Computed values

When full-Heusler Ni$_{2}$SnZr is calculated with r2SCANh, the average volume per atom is 15 A^3/atom. In the lab, it shows a volume of 15.38 Å³/atom (diffraction).